Calculated properties

compound; space group; system; method; remark; result; measured
SrNiSn2Ge; I4mm; -; PBEsol; -; "elastic stiffness constant C33 118.5 GPa; elastic stiffness constant C44 36.92 GPa; orientationally averaged unscreened plasma frequency 4.027 eV; in-plane Drude plasma frequency 4.169 eV; intraband plasma frequency ωp (E ∥ c) 3.728 eV; ρ × λ (directional average) 21.00 10⁻¹⁶ Ω m²"; -
Ta2SiGe; Amm2; -; optB88-vdW; doubtful: it relaxed to a cell whose proportions differ from the given one's by over 8%; average volume per atom 16.4 A^3/atom; -
Ca3AuN; Pm-3m; -2.4% uniaxial strain along [001]; r²SCAN; -; average volume per atom 21.9 A^3/atom; unstrained Ca3AuN (Pm-3m): volume = 22.42 Å³/atom (diffraction)
w-boron nitride; -; -1% (11-20) biaxial strain; r²SCAN; -; "lowest optical phonon frequency at Γ (imaginary shown as negative) 487.1 cm^-1; κl,avg (300 K) 724.4 W/m·K; 300 K lattice thermal conductivity (LTC) transverse to the c axis 739.0 W/m·K; c-axis lattice thermal conductivity at room temperature 695.0 W/m·K; average lattice thermal conductivity of the isotopically pure crystal at room temperature 1414 W/m·K"; "unstrained BN (cubic, F-43m): thermal conductivity = 760 W/(m K) (300 K); unstrained BN (hexagonal, P63/mmc): thermal conductivity = 390 W/(m K) (in the basal plane, 298 K, bulk), thermal conductivity = 1.7 W/(m K) (polycrystal, along c, 298 K, pyrolytic BN, textured)"
YNbN2; P6_3/mmc; +3% (0001) biaxial strain; HSE06; -; "theoretical direct band gap 0.831 eV; E(ε) − E(0) 36.07 meV atom⁻¹; average of the two in-plane principal stresses (tension taken as positive) 15.34 GPa"; -
GeBi4Te7; P-3m1; +4.5% shear strain between [1-100] and [0001]; LDA; -; theoretical direct band gap 0.434 eV; unstrained GeBi4Te7 (P-3m1): band gap = 0.22 eV (0 K)
Ga4BAs5; I-4m2; keeping the Ga4BP5 lattice; AM05; -; theoretical VBM–CBM gap 0.27 eV; -
CsAuZnTe2; Cmme; -; MACE-MPA-0 (machine-learned potential); -; average volume per atom 37.1 A^3/atom; -
LaPdGe; I4_1md; -; PBEsol; -; E_f -0.95 eV atom⁻¹; -
Mg2CoSn; P6_3/mmc; uniaxial strain ∥ [11-20]: -1%; r²SCAN; -; average volume per atom 18.0 A^3/atom; -
Zr2NiAu; P4mm; -; r²SCAN; -; "electronic density of states near the Fermi level (within about 0.2 eV) 0.620 states/eV per atom; average band velocity magnitude at EF 4.019 10⁵ m/s; orientationally averaged unscreened plasma frequency 4.161 eV; in-plane Drude plasma frequency 4.195 eV; intraband plasma frequency ωp (E ∥ c) 4.092 eV; ρ × λ (directional average) 13.46 10⁻¹⁶ Ω m²"; -
La2YGa; P4/mmm; keeping the La2YSn lattice; r²SCAN; -; "mean nearest-neighbour distance 3.434 Å; average Ga-site bond length (12 nearest neighbors) 3.518 Å"; -
Ag2In; Cmcm; +0.75% (001) biaxial strain; SevenNet-0 (machine-learned potential); -; "E(ε) − E(0) 0.454 meV atom⁻¹; average of the two in-plane principal stresses (tension taken as positive) 0.470 GPa"; -
Mg4CdSSe4; Imm2; -; r²SCAN; -; bulk modulus 52 GPa; -
NdIrSi3; I4mm; on the lattice of NdCoSi3; PBEsol+SOC; -; "electronic density of states near the Fermi level (within about 0.2 eV) 1.054 states/eV per atom; largest on-site spin moment 2.887 Bohr magnetons; max. abs. orbital moment on a single atom 1.935 Bohr magnetons"; -
Sc2Co5NiB4; Cmmm; -; HSE06; -; "electronic density of states near the Fermi level (within about 0.4 eV) 0.269 states/eV per atom; highest phonon frequency at q = 0 for the cell used in the calculation 771.6 cm^-1"; -
Mg4ZnS4Te; I-4; -; SevenNet-l3i5 (machine-learned potential); -; Debye characteristic temperature from elastic data 296.1 K; -
Rh2Sn3Pb; Fmm2; -; HSE06; -; Debye characteristic temperature from elastic data 263.9 K; -
La2YMoO6; P1; -; PBEsol; not the ground state; E_f -2.98 eV atom⁻¹; -
Sr3SnSe4; Pm-3m; -; PBEsol; -; theoretical VBM–CBM gap 0.46 eV; -
PtRhAl2; I-4m2; -; r²SCAN; -; average volume per atom 14.1 A^3/atom; -
Y2C3N6; C2/m; -4.5% (001) biaxial strain; HISS; -; lowest optical phonon frequency at Γ (imaginary shown as negative) 123.8 cm^-1; -
Zr2AgGa; P4/mmm; -; AM05; -; lowest optical phonon frequency at Γ (imaginary shown as negative) 114.3 cm^-1; -
Sc2GaN3; P-3m1; +1% biaxial strain in (0001), no Poisson relaxation; HSE06; -; theoretical VBM–CBM gap 1.86 eV; -